formula & symmetry & system & measured & functional & remark & result \\
\hline
zinc blende AlP & - & As$_\text{P}$ center, 1 in 27 & undoped AlP (F-43m): band gap = 2.45 eV (300 K, indirect) & PBE & - & calculated widest gap near the Fermi level 1.612 eV; calculated gap between filled and empty levels 1.612 eV \\
triclinic SiO$_2$ & P-1 & - & SiO2 (phase not stated): band gap = 9.0 eV (indirect) & AM05 & - & calculated widest gap near the Fermi level 5.802 eV; calculated gap between filled and empty levels 5.802 eV \\
monoclinic MgHfTa$_2$O$_8$ & P2 & neutral Li$_\text{i}$ center, 24-atom cell & - & PBE & - & calculated widest gap near the Fermi level 3.771 eV; calculated gap between filled and empty levels 0.000 eV \\
trigonal In$_3$GaN$_4$ & P3m1 & neutral In$_\text{Ga}$ center, 32-atom cell & - & LAK & - & calculated widest gap near the Fermi level 0.633 eV; calculated gap between filled and empty levels 0.633 eV \\
orthorhombic MgInAlO$_4$ & Imma & neutral V$_\text{Mg}$ center, 28-atom cell & - & r2SCAN & - & calculated widest gap near the Fermi level 2.274 eV; calculated gap between filled and empty levels 0.018 eV \\
hexagonal Ge$_3$Si$_3$N$_8$ & P-6 & - & - & PW91 & - & calculated widest gap near the Fermi level 3.459 eV; calculated gap between filled and empty levels 3.459 eV \\
Li4Zn4As3P & P-43m & neutral Li-on-Zn antisite, 24-atom cell & - & HSE06 & - & calculated widest gap near the Fermi level 1.522 eV; calculated gap between filled and empty levels 0.000 eV \\
rhombohedral LaBi$_2$FeO$_6$ & R3 & - & - & revTPSS & - & calculated widest gap near the Fermi level 1.322 eV; calculated gap between filled and empty levels 1.322 eV \\
B6As & R-3m & Te substituting for As, 1 in 4 & undoped B6As (R-3m): band gap = 3.37 eV (294 K, photoluminescence) & LDA & - & calculated widest gap near the Fermi level 2.185 eV; calculated gap between filled and empty levels 0.000 eV \\
2H-CuGaO2 & P63/mmc & - & CuGaO2 (phase not stated): optical gap = 3.6 eV (direct absorption edge, at F and L points) & PBEsol & - & calculated widest gap near the Fermi level 0.957 eV; calculated gap between filled and empty levels 0.957 eV \\
CdCl$_2$ & - & S$_\text{Cl}$ center in a sheet, 1 in 24 & - & r2SCAN & - & calculated widest gap near the Fermi level 2.945 eV; calculated gap between filled and empty levels 1.147 eV \\
monoclinic GaAl$_5$As$_6$ & Cm & neutral V$_\text{As}$ center (site 4 of 6), 36-atom cell & - & PBE & - & calculated widest gap near the Fermi level 0.441 eV; calculated gap between filled and empty levels 0.000 eV \\
monoclinic CdSbS$_2$Br & C2/m & - & - & PBE+D3(BJ) & - & calculated widest gap near the Fermi level 1.613 eV; calculated gap between filled and empty levels 1.613 eV \\
rhombohedral Ga$_4$Al$_3$As$_7$ & R3m & Cd$_\text{Al}$ center (site 2 of 3), 1 in 9 & - & r2SCAN & - & calculated widest gap near the Fermi level 0.986 eV; calculated gap between filled and empty levels 0.000 eV \\
spinel Ni$_2$GeO$_4$ & - & Ga$_\text{Ge}$ center, 1 in 4 & - & r2SCAN & - & calculated widest gap near the Fermi level 1.722 eV; calculated gap between filled and empty levels 0.000 eV \\
γ-InSe & - & P$_\text{Se}$ center (site 1 of 2), 1 in 14 & undoped InSe (γ, R3m): band gap = 1.25 eV (single crystal, 298 K, PL peak energy, exfoliated multilayer flake about 20 nm thick, photoluminescence) & LAK & - & calculated widest gap near the Fermi level 0.841 eV; calculated gap between filled and empty levels 0.000 eV \\
kotoite (Mg$_3$B$_2$O$_6$) & - & Ca$_\text{Mg}$ center (site 2 of 2), 1 in 12 & - & PBE0@PBE & - & calculated widest gap near the Fermi level 7.816 eV; calculated gap between filled and empty levels 7.816 eV \\
InAl5N6 & P3m1 & - & - & PBE0 & - & calculated widest gap near the Fermi level 3.472 eV; calculated gap between filled and empty levels 3.472 eV \\
trigonal BeCdZn$_2$S$_4$ & P3m1 & neutral S$_\text{i}$ center, 32-atom cell & - & PBEsol & - & calculated widest gap near the Fermi level 1.682 eV; calculated gap between filled and empty levels 1.682 eV \\
trigonal ScGaAlN$_3$ & P3m1 & neutral V$_\text{Ga}$ center, 24-atom cell & - & PBE & doubtful: the moment doesn't fit the electron count, so bands are partly filled on this k-mesh & calculated widest gap near the Fermi level 1.367 eV; calculated gap between filled and empty levels 0.000 eV \\
cuprite (Cu$_2$O) & - & Mg$_\text{Cu}$ center, 25% Mg & undoped Cu2O (cuprite, Pn-3m): band gap = 2.06 eV & PBE+D3(BJ) & - & calculated widest gap near the Fermi level 0.469 eV; calculated gap between filled and empty levels 0.000 eV \\
α-LiAlO$_2$ & - & - & - & PBE+D3(BJ) & - & calculated widest gap near the Fermi level 6.472 eV; calculated gap between filled and empty levels 6.472 eV \\
Ga2S2Te & I41md & - & - & vdW-DF-cx & - & calculated widest gap near the Fermi level 2.020 eV; calculated gap between filled and empty levels 2.020 eV \\
rock salt RbBr & Fm-3m & neutral Rb$_\text{i}$ center, 32-atom cell & undoped RbBr (Fm-3m): band gap = 7.7 eV (single crystal) & HSE06 & - & calculated widest gap near the Fermi level 5.277 eV; calculated gap between filled and empty levels 0.000 eV; largest spin moment on one atom 0.006 μB \\